Formula, Symmetry, Case, Functional, Result, expt.
h-BN, P63/mmc, -0.8% uniaxial strain along [1-100], rev-vdW-DF2, volume 9 Å³/atom, unstrained BN (P63/mmc): volume = 9.04 Å³/atom (diffraction)
O4TiW, "I-4m2, tetragonal", +3.6% shear strain between [100] and [001], PBE, density of states within about 0.2 eV of the Fermi level 0.335 states/eV per atom; energy relative to the unstrained cell 2.662 meV/atom; shear stress 2.076 GPa, -